[DFT-LDA] PbGa2Br6 (R3), Cu_i^{0}, 36-site supercell: calculated largest energy gap near the Fermi level = 1.527 eV, calculated energy of the lowest unoccupied state relative to the highest occupied state = 0.000 eV
[r2SCAN0] ordered InP0.5As0.5 (I212121), Hg_In (site 2 of 3), substituted fraction x = 1/16 (remark: doubtful: the cell isn't fully relaxed): calculated largest energy gap near the Fermi level = 0.831 eV, calculated energy of the lowest unoccupied state relative to the highest occupied state = 0.000 eV, net spin magnetic moment per cell = 0.500 μ_B, largest on-site spin moment = 0.136 μ_B
[HSE] AlGa5P4As2 (Pm), Pb_Ga (site 3 of 5), 20% Pb substitution: calculated largest energy gap near the Fermi level = 0.622 eV, calculated energy of the lowest unoccupied state relative to the highest occupied state = 0.000 eV
[r2SCAN+SOC] AlWO4 (C2/m): calculated largest energy gap near the Fermi level = 1.387 eV, calculated energy of the lowest unoccupied state relative to the highest occupied state = 1.387 eV
[HSE] AlGaSc2N4 (Pm), V_N^{0} (next to 1 Al, 2 Ga and 1 Sc), 32-site supercell: calculated largest energy gap near the Fermi level = 1.410 eV, calculated energy of the lowest unoccupied state relative to the highest occupied state = 0.400 eV, net spin magnetic moment per cell = 1 μ_B, largest on-site spin moment = 0.092 μ_B
[DFT-LDA] Al2NP (Pmc21), O substituting for N, 1 in 16: calculated largest energy gap near the Fermi level = 0.466 eV, calculated energy of the lowest unoccupied state relative to the highest occupied state = 0.000 eV
[HISS] Be2HgZnS4 (Cm), neutral Li interstitial, 32-atom cell: calculated largest energy gap near the Fermi level = 1.762 eV, calculated energy of the lowest unoccupied state relative to the highest occupied state = 0.906 eV, net spin magnetic moment per cell = 1 μ_B, largest on-site spin moment = 0.205 μ_B
[GGA-PBEsol] Ruddlesden-Popper Sr2TiO4 (I4/mmm), Na substituting for Ti, 1 in 5: calculated largest energy gap near the Fermi level = 2.690 eV, calculated energy of the lowest unoccupied state relative to the highest occupied state = 0.000 eV [experiment: undoped Sr2TiO4 (I4/mmm): band gap 3.52 eV (powder, 295 K, diffuse reflectance)]
[r2SCAN+rVV10] Mn2Ca2O2SSe (P1): calculated largest energy gap near the Fermi level = 2.441 eV, calculated energy of the lowest unoccupied state relative to the highest occupied state = 2.441 eV
[r2SCANh] LuRa2SbO6 (Fm-3m), Lu_i^{0}, 30-site supercell: calculated largest energy gap near the Fermi level = 2.701 eV, calculated energy of the lowest unoccupied state relative to the highest occupied state = 0.000 eV, largest on-site spin moment = 0.092 μ_B
[DD-RSH-CAM] Ag2MnF5 (C2/c), Mg substituting for Ag, 1 in 8: calculated largest energy gap near the Fermi level = 5.884 eV, calculated energy of the lowest unoccupied state relative to the highest occupied state = 5.884 eV, net spin magnetic moment per cell = 1 μ_B, largest on-site spin moment = 4.524 μ_B
[HSE] Ag2W2O7 (silver pyrotungstate) (P-1): calculated largest energy gap near the Fermi level = 3.679 eV, calculated energy of the lowest unoccupied state relative to the highest occupied state = 3.679 eV
[HSE] SnGe2SiO8 (P2/m): calculated largest energy gap near the Fermi level = 3.806 eV, calculated energy of the lowest unoccupied state relative to the highest occupied state = 3.806 eV
[HSE] MgZn3S4 (P3m1), Cl substituting for S (site 7 of 8), 1 in 24: calculated largest energy gap near the Fermi level = 2.973 eV, calculated energy of the lowest unoccupied state relative to the highest occupied state = 0.000 eV [experiment: Zn0.75Mg0.25S (alloy, P63mc): band gap 3.95 eV (film, 300 K, optical transmission)]
[HSE] Sr2SeBr2, Te_Br in a sheet, substituted fraction x = 1/14 (remark: doubtful): calculated largest energy gap near the Fermi level = 2.615 eV
[r²SCAN] TlFr4F5 (I4): calculated largest energy gap near the Fermi level = 4.957 eV, calculated energy of the lowest unoccupied state relative to the highest occupied state = 4.957 eV
[HSE] CdMgRb2F6 (Fm-3m): calculated largest energy gap near the Fermi level = 7.288 eV, calculated energy of the lowest unoccupied state relative to the highest occupied state = 7.288 eV
[HSE] PtK2Te2 (C2/m): calculated largest energy gap near the Fermi level = 1.562 eV, calculated energy of the lowest unoccupied state relative to the highest occupied state = 1.562 eV
[HSE] Y2SrF8 (P4/mmm), V_F^{0}, 33-site supercell: calculated largest energy gap near the Fermi level = 6.593 eV, calculated energy of the lowest unoccupied state relative to the highest occupied state = 1.592 eV, net spin magnetic moment per cell = 1 μ_B, largest on-site spin moment = 0.059 μ_B
[TASK] B7P3As2Sb2 (R3m), Bi_Sb (site 2 of 2), substituted fraction x = 1/8: calculated largest energy gap near the Fermi level = 0.274 eV, calculated energy of the lowest unoccupied state relative to the highest occupied state = 0.274 eV
[evGW0@r2SCAN] Cs2InCl5 (I4mm), Ga substituting for In, 1 in 4: calculated largest energy gap near the Fermi level = 6.707 eV, calculated energy of the lowest unoccupied state relative to the highest occupied state = 6.707 eV
[HSE06+D3(BJ)] Ga2In4Te3Se3 (Cm), As_Te (next to 2 Ga and 1 In), substituted fraction x = 1/9: calculated largest energy gap near the Fermi level = 0.678 eV, calculated energy of the lowest unoccupied state relative to the highest occupied state = 0.000 eV
[HISS] ZrBrCl, atomically thin sheet: calculated largest energy gap near the Fermi level = 1.194 eV, calculated energy of the lowest unoccupied state relative to the highest occupied state = 1.194 eV
[r2SCAN+rVV10] KLiSO4 (P63), Cl substituting for O (2-fold site), 1 in 24: calculated largest energy gap near the Fermi level = 2.682 eV, calculated energy of the lowest unoccupied state relative to the highest occupied state = 1.554 eV